Within DFT (r2SCAN), beta-niobium subcarbide is found to have a volume per atom of 14.1 Å^3/atom.

Within r2SCAN+rVV10, Ba3CaZn2 (#99) is found to have a volume per atom of 39.1 Å^3/atom.

Within DFT (r2SCAN), CaNi (#63) is found to have a volume per atom of 21.8 Å^3/atom.

CCPS (#5) was studied in r2SCAN+rVV10, where its volume per atom equals 19.1 Å^3/atom. In experiments on CuCrP2S6 (Pc), the volume is 19.53 Å³/atom (diffraction).

Within DFT (r2SCAN), Y2Ru3Ge5 (#72) is found to have a volume per atom of 17.5 Å^3/atom.

Sc2ZnN (#129) was studied in DFT (r2SCAN), where its volume per atom equals 15.1 Å^3/atom.

rubidium hydrogen sulfide (#87) was studied in r2SCAN+rVV10, where its volume per atom equals 22.1 Å^3/atom.

Zn2HfO4 (#12) was studied in r2SCANh, where its volume per atom equals 12.7 Å^3/atom.

Within DFT (r2SCAN), BaNb7O9 (#123) is found to have a volume per atom of 12.9 Å^3/atom. Measurements on it find a volume of 12.86 Å³/atom (diffraction).

Within DFT (r2SCAN), Ti16Fe15As (Fm-3m) is found to have a volume per atom of 13.7 Å^3/atom.

Within DFT-PBEsol, ZrN (P63/mmc) is found to have a volume per atom of 11.8 Å^3/atom. Measurements on ZrN (Fm-3m) find a volume of 11.99 Å³/atom (diffraction).

Within r2SCAN+rVV10, Li2SnI6 (#162) is found to have a volume per atom of 34.6 Å^3/atom.